Calculated properties

Task: estimate the rMGGAC result for Al₃As₄B [R3m].
Answer: effective mass of electrons 0.16 mₑ

Task: estimate the TM result for Mn2TaS4 [C2/m].
Answer: magnetic moment 0.74 μB per atom

Q: What does DFT (PBEsol) give for Li₃Pt₂ [I4/mmm]?
A: The c33 is 29.77 GPa, the c44 is 24.40 GPa, the isotropic Poisson ratio (VRH) is 0.261, the aggregate compressional wave velocity V_P is 2.889 km s⁻¹, the transverse wave speed c_T in a polycrystalline solid is 1.644 km s⁻¹ and the Debye temperature from elastic constants is 224.5 K.

Task: estimate the r²SCAN+rVV10 result for TiMnTe4 [C2/m] (at 8 GPa).
Answer: mean atomic volume 23.3 Å^3/atom

Task: estimate the DFT (PBEsol) result for ordered CuSr₀.₅Ca₀.₅MgSiN₃ [C2].
Answer: mean atomic volume 12.0 Å^3/atom

Task: estimate the DFT-LDA result for O₂Pb₂Se₂Zr [I4/mmm] (remark: without LO-TO splitting).
Answer: highest-frequency Γ mode without LO–TO splitting 434 1/cm

Task: estimate the GAM result for Sb₄SrZn₄ [I4/m].
Answer: density of states within about 0.2 eV of the Fermi energy 0.403 states/eV per atom

Task: estimate the r2SCAN meta-GGA result for RhZn2Ga [P21/m].
Answer: heat of formation -0.37 eV per atom

Q: What does rVV10 give for C₆H₃I₂NO₃ [P-1]?
A: The heat of formation is -0.22 eV per atom.

Q: What does r²SCANh give for n = 2 Ruddlesden–Popper Ba₃Hf₂S₇?
A: The calculated direct band gap is 1.889 eV.

Task: estimate the r2SCAN meta-GGA result for Ba2PbZr3O9 [C2] (+3.6% biaxial strain in the (100) plane).
Answer: directional harmonic mean hole mass ⟨1/m_h*⟩⁻¹ 1.253 mₑ, E_strained − E_unstrained 29.66 meV/atom and mean biaxial stress (tension positive) 8.433 GPa

Task: estimate the HSE06+D3 result for alpha-HgS (at 1 GPa).
Answer: calculated E_gap 2.30 eV
Measurements on HgS (P3221) at ambient pressure find a band gap of 2.0 eV.

Task: estimate the rVV10 result for C₂N₄O₄Te₃ [C2/c] (ε_[100] = +1%, uniaxial).
Answer: calculated direct band gap 0.434 eV

Task: estimate the HSE06 hybrid DFT result for FeO₃Sb [R3c] (remark: not the ground state; doubtful: it includes the strain energy of another functional's geometry).
Answer: heat of formation -1.41 eV per atom

Q: What does r2SCAN meta-GGA give for Ni₁₃Ti₃ [P-6m2]?
A: The density of states within about 0.4 eV of the Fermi energy is 0.819 states/eV per atom, the spin polarization ratio near the Fermi energy is -47.48 % and the largest atomic spin magnetic moment is 0.883 Bohr magnetons.

Q: What does PET-OMat-S (machine-learned potential) give for Al₃As₂In₃Sb₄ [P3m1]?
A: The c44 is 21.35 GPa, the isotropic Poisson ratio (VRH) is 0.277, the Vickers hardness (empirical model) is 3.582 GPa, the aggregate compressional wave velocity V_P is 4.019 km s⁻¹, the transverse wave speed c_T in a polycrystalline solid is 2.233 km s⁻¹ and the Debye temperature from elastic constants is 236.0 K.